δ-NbN
functional: vdW-DF-cx
density of states within about 0.2 eV of the Fermi energy: 0.454 states/eV per atom
mean magnitude of the group velocity on the Fermi surface: 8.548 10⁵ m/s
Hill-averaged shear modulus G_H: 140.4 GPa
VRH Young's modulus: 369.0 GPa
C11: 723.5 GPa
C12: 134.9 GPa
expt.: shear modulus = 165 GPa (Voigt average of elastic constants measured by neutron scattering), Young's modulus = 400 GPa (sound velocity), C11 = 608 GPa (295 K, neutron scattering), C12 = 134 GPa (295 K, neutron scattering)